Computed values

Crystal  Symmetry  measured  Method  Result
elpasolite Cs₂AgBiCl₆  -  a = 10.775 Å (powder X-ray diffraction at room temperature)  r2SCAN0  unit cell dimension a 10.804 Å
tetradymite-type Sb₂Te₂Se  -  a = 4.188, c = 29.937 Å (302 K, diffraction)  PBE  unit cell dimension a 4.242 Å; unit-cell edge length c 31.738 Å
NbF5  C2/m  a = 9.486, b = 14.297, c = 4.989 Å (single crystal, 100 K, single-crystal XRD, on the paper's own axes)  OFR2  unit cell dimension a 9.488 Å; b-axis lattice constant 14.292 Å; unit-cell edge length c 5.015 Å; β 97.68 deg
Heusler Fe₂VSn  -  a = 5.959 Å (diffraction)  r²SCAN  unit cell dimension a 6.040 Å
hexagonal YMnO₃  P6₃cm  a = 6.121, c = 11.4 Å (hexagonal, 6 K, neutron powder diffraction)  r²SCAN  unit cell dimension a 6.119 Å; unit-cell edge length c 11.444 Å
cubic V₃Si  -  a = 4.732 Å (diffraction)  PBE+D3  unit cell dimension a 4.634 Å
orthorhombic SnS  Pnma  a = 11.188, b = 3.977, c = 4.318 Å (295 K, powder XRD, on the paper's own axes)  MS2  unit cell dimension a 11.299 Å; b-axis lattice constant 4.041 Å; unit-cell edge length c 4.303 Å
CdCr₂S₄ thiospinel  -  a = 10.21 Å (spinel)  AM05  unit cell dimension a 10.166 Å
Ni₃TeO₆  R3  a = 5.109, c = 13.767 Å (292 K, X-ray diffraction)  revTPSS  unit cell dimension a 5.107 Å; unit-cell edge length c 13.805 Å
Sr₂Bi₂O₅  Pnma  a = 14.293, b = 6.172, c = 7.651 Å (XRD, on the paper's own axes)  PBE  unit cell dimension a 14.707 Å; b-axis lattice constant 6.234 Å; unit-cell edge length c 7.752 Å
cotunnite-type BaH₂  -  a = 6.782, b = 4.16, c = 7.843 Å (orthorhombic cotunnite-type, 298 K, Pnma setting, neutron powder diffraction, on the paper's own axes)  SCAN  unit cell dimension a 6.793 Å; b-axis lattice constant 4.138 Å; unit-cell edge length c 7.856 Å
Pb3(B3O7)(NO3)  Pnma  a = 10.348, b = 7.891, c = 11.212 Å (293 K, diffraction, on the paper's own axes)  PBEsol  unit cell dimension a 10.398 Å; b-axis lattice constant 8.067 Å; unit-cell edge length c 11.016 Å
LiCaAlF₆ (LiCAF)  -  a = 5.008, c = 9.643 Å  PBEsol  unit cell dimension a 5.004 Å; unit-cell edge length c 9.631 Å
CeCoIn₅  P4/mmm  a = 4.613, c = 7.551 Å (tetragonal)  vdW-DF3-opt2  unit cell dimension a 4.591 Å; unit-cell edge length c 7.504 Å
NbI₅  P1̄  a = 7.591, b = 10.322, c = 6.977 Å (X-ray diffraction, on the paper's own axes)  BEEF-vdW  unit cell dimension a 7.532 Å; b-axis lattice constant 8.155 Å; unit-cell edge length c 10.959 Å; lattice angle α 109.62 deg; β 91.40 deg; γ 115.74 deg
Zn₂GeO₄  R3̄  a = 14.27, c = 9.581 Å (diffraction)  r²SCAN  unit cell dimension a 14.273 Å; unit-cell edge length c 9.529 Å
Ba₆SbB₃S₁₂  P2₁/c  -  r2SCAN+rVV10  unit cell dimension a 12.895 Å; b-axis lattice constant 21.103 Å; unit-cell edge length c 8.396 Å; β 101.65 deg
EuIr₂Si₂  I4/mmm  a = 4.084, c = 10.111 Å (300 K, synchrotron powder diffraction)  r2SCAN+D4  unit cell dimension a 4.091 Å; unit-cell edge length c 10.100 Å
LaPO₄  P2₁/c  a = 6.839, b = 7.075, c = 6.508 Å (monazite, P21/n setting, powder XRD, on the paper's own axes)  PBE  unit cell dimension a 6.540 Å; b-axis lattice constant 7.158 Å; unit-cell edge length c 8.334 Å; β 125.91 deg
NaAl11O17  P63/mmc  a = 5.59, c = 22.5 Å (D5_6)  PBE+D3  unit cell dimension a 5.620 Å; unit-cell edge length c 22.636 Å
beta-AgI  P6₃mc  a = 4.59, c = 7.53 Å (wurtzite, X-ray diffraction)  BEEF-vdW  unit cell dimension a 4.759 Å; unit-cell edge length c 7.826 Å
BaV2O6·H2O  P212121  -  SCAN  unit cell dimension a 7.369 Å; b-axis lattice constant 8.979 Å; unit-cell edge length c 9.746 Å
Pd₂In₃  P3̄m1  a = 4.535, c = 5.512 Å (D5_13)  HSE06+D3  unit cell dimension a 4.484 Å; unit-cell edge length c 5.466 Å
KYbSiS₄  P2₁  a = 6.316, b = 6.557, c = 8.571 Å (single crystal, 298 K, single-crystal X-ray diffraction, on the paper's own axes)  vdW-DF-cx  unit cell dimension a 6.368 Å; b-axis lattice constant 6.398 Å; unit-cell edge length c 8.600 Å; β 108.39 deg